At the DFT-r2SCAN level, monoclinic CdRb₄O₃ (C2/c, #15) shows an atomic volume of 24.5 Å3/atom. According to r2SCAN+rVV10, cubic BiU (Pm3̄m, #221) has an atomic volume of 28.0 Å3/atom. In the lab, BiU (Fm-3m) shows a volume of 32.22 Å³/atom (diffraction). According to r2SCAN+rVV10, monoclinic AlInMgO₄ (P2/m, #10) has an atomic volume of 11.0 Å3/atom. According to HSE06+D3, rhombohedral ScZn₂O₂N (R3m, #160) has an atomic volume of 11.4 Å3/atom.